First-principles data

In the lab, NiSi2 (Fm-3m) shows a plasma energy of 4.6 eV (Drude fit to optical constants). When CaF2-type NiSi$_{2}$ is calculated with PBEsol, the density of states within about 0.2 eV of the Fermi level is 0.298 states/eV per atom, the mean Fermi velocity is 6.585 10⁵ m/s, the Drude plasma energy (mean over directions) is 5.520 eV and the resistivity times mean free path, ρλ (mean over directions) is 12.91 10⁻¹⁶ Ω m².

We ran optB86b-vdW on NbW3 (space group Immm) (at 8 GPa) and found that its density of states within about 0.2 eV of the Fermi level is 0.388 states/eV per atom and its mean Fermi velocity is 7.970 10⁵ m/s.